Calculated properties

Pt2SSe3, freestanding sheet | PBE (remark: doubtful: it includes the strain energy of another functional's geometry) | formation energy: -0.36 eV atom⁻¹
cubic perovskite CdCl3Cs | RPBE | polycrystalline Poisson's ratio ν (Hill average): 0.287 | isotropic aggregate V_P: 3.296 km/s | polycrystalline transverse sound velocity: 1.800 km/s | θ_D from the mean sound velocity: 187.3 K
Pb5S3Te2 (#139), -0.75% isotropic strain within the (110) plane | PET-MAD-S 1.6 (machine-learned potential) | mean atomic volume: 29.8 Å³ per atom
I2MoP2W (#187) | PBE+D3(BJ) | formation energy: 0.15 eV atom⁻¹
nitratine (NaNO3) (R-3c), -3% biaxial strain in the (0001) plane | RPBE | mean atomic volume: 13.9 Å³ per atom; vs experimental value: unstrained NaNO3 (R-3c): volume 12.50 Å³/atom (diffraction)
L12 PdCu3 (Pm-3m), +2% biaxial strain in the (001) plane | LDA | DOS within ~0.2 eV of E_F: 0.357 states/eV per atom | strain-induced change in total energy: 3.952 meV per atom | average in-plane stress (tensile positive): 2.718 GPa
TaVN2 (P3m1), -2% uniaxial strain along [0001] | r2SCAN | cell length a: 3.549 angstrom | unit-cell parameter c: 12.39 angstrom | D_calc: 9.580 g/cc | mean distance to the closest neighbouring atom: 2.005 angstrom | min. V–1NN distance: 1.925 angstrom | maximum first-shell V–neighbour separation r_max: 2.100 angstrom
Sn2GeMgO4, sheet, +1.6% uniaxial strain along a shortest lattice vector, other dimensions held | PBEsol (remark: doubtful) | ionization energy: 4.64 eV
AgLiNb2O6 (#155), uniaxial strain ε = +1% along [0001] | PBE | mean atomic volume: 11.8 Å³ per atom
wurtzite CdSe (P63mc), +1.5% biaxial strain in the (0001) plane | SevenNet-0+D3(BJ) (machine-learned potential) | strain-induced change in total energy: 2.861 meV per atom | average in-plane stress (tensile positive): 1.045 GPa
CsCl-type RuSi (#221) | rVV10 (remark: doubtful) | DOS within ~0.2 eV of E_F: 0.146 states/eV per atom
GeNi8Si7 (#8) | MACE-MPA-0 (machine-learned potential) | mean atomic volume: 12.3 Å³ per atom
NbS8W3 (#44) | WC | DOS within ~0.4 eV of E_F: 0.229 states/eV per atom
GeO4Sn (#65), at the lattice parameters of TiGeO4 | HSE06 | calculated lowest direct band-gap energy E_dir: 4.011 eV
Co3Ni2Pd5 (#156) | PBE | net magnetization: 0.84 μB/atom
SeTe4Zn5 (#44), +2.25% isotropic strain within the (001) plane | HSE06@PBE | calculated E_g: 1.79 eV